PBE run on SnSb (P4/mmm) finished: unit cell dimension a = 3.087 angstrom, unit cell dimension c = 6.231 angstrom, theoretical density = 6.727 g/cm3, average distance from each atom to its closest neighbor = 3.087 angstrom, smallest first-neighbour distance of antimony = 3.087 angstrom, distance from Sb to its farthest first-shell neighbor = 3.115 angstrom; vs expt.: SnSb (B1, Fm-3m): density = 6.94 g/cm³
PBE run on Lu₂CoGa₃ (P6₃/mmc) finished: unit cell dimension a = 8.651 angstrom, unit cell dimension c = 6.827 angstrom; vs expt.: a = 8.659, c = 6.823 Å (diffraction)
PBEsol run on Na₂PO₈Cl (P3), uniaxial strain ε = +3% along [0001] (remark: doubtful) finished: unit cell dimension a = 5.768 angstrom, mean transverse normal strain = -2.152 %
r2SCAN run on ordered Hf₁.₅Ti₁.₅C₂ (P3m1) finished: unit cell dimension a = 3.179 angstrom, unit cell dimension c = 15.72 angstrom, theoretical density = 8.774 g/cm3, average distance from each atom to its closest neighbor = 2.166 angstrom
PBEsol run on orthorhombic PdSi, (010) in-plane biaxial strain of +2.4% finished: unit cell dimension a = 5.685 angstrom, b-axis lattice constant = 3.321 angstrom, unit cell dimension c = 6.230 angstrom, theoretical density = 7.596 g/cm3, average distance from each atom to its closest neighbor = 2.455 angstrom, smallest first-neighbour distance of palladium = 2.455 angstrom; vs expt.: PdSi (Pnma): a = 5.617, b = 3.391, c = 6.153 Å (diffraction, on the paper's own axes); unstrained PdSi (MnP type, Pnma): density = 7.62 g/cm³ (X-ray density)
PBE run on Al₃P₂As (P3m1), uniaxial strain ε = +0.5% along [0001] finished: unit cell dimension a = 3.934 angstrom, unit cell dimension c = 19.51 angstrom, theoretical density = 2.767 g/cm3, average distance from each atom to its closest neighbor = 2.411 angstrom, smallest first-neighbour distance of phosphorus = 2.400 angstrom, distance from P to its farthest first-shell neighbor = 2.404 angstrom
PBEsol run on ordered ZrSi₀.₅Ge₀.₅ (Pmn2₁), (001) in-plane biaxial strain of -2% finished: unit cell dimension a = 3.747 angstrom, b-axis lattice constant = 6.855 angstrom, unit cell dimension c = 5.381 angstrom, theoretical density = 6.804 g/cm3, average distance from each atom to its closest neighbor = 2.594 angstrom, smallest first-neighbour distance of zirconium = 2.674 angstrom
PBE run on Zr₂MoRh₃ (R3̄m) finished: unit cell dimension a = 5.344 angstrom, unit cell dimension c = 12.40 angstrom, theoretical density = 9.537 g/cm3, average distance from each atom to its closest neighbor = 2.712 angstrom, smallest first-neighbour distance of zirconium = 2.980 angstrom, distance from Zr to its farthest first-shell neighbor = 3.233 angstrom
PBEsol run on Sr2ZrSnO6 (Pmm2) finished: unit cell dimension a = 4.107 angstrom, b-axis lattice constant = 8.155 angstrom, unit cell dimension c = 4.117 angstrom, theoretical density = 5.795 g/cm3, average distance from each atom to its closest neighbor = 2.186 angstrom, shortest Sn–X distance (X any atom) = 2.018 angstrom
PBEsol run on Ga₃AsSb₂ (I4̄m2) finished: unit cell dimension a = 4.219 angstrom, unit cell dimension c = 17.88 angstrom, theoretical density = 5.507 g/cm3, average distance from each atom to its closest neighbor = 2.564 angstrom
r2SCAN run on rock-salt NaF finished: unit cell dimension a = 4.582 angstrom, theoretical density = 2.899 g/cm3, average distance from each atom to its closest neighbor = 2.291 angstrom, smallest first-neighbour distance of fluorine = 2.291 angstrom, distance from F to its farthest first-shell neighbor = 2.291 angstrom; vs expt.: a = 4.62 Å (cubic), density = 2.79 g/cm³ (villiaumite, cubic)
PBEsol run on cubic CsSnBr3 (Pm-3m) finished: unit cell dimension a = 5.753 angstrom, theoretical density = 4.285 g/cm3, average distance from each atom to its closest neighbor = 3.115 angstrom, smallest first-neighbour distance of bromine = 2.876 angstrom, distance from Br to its farthest first-shell neighbor = 2.876 angstrom; vs expt.: a = 5.803 Å (cubic perovskite, 300 K, powder XRD)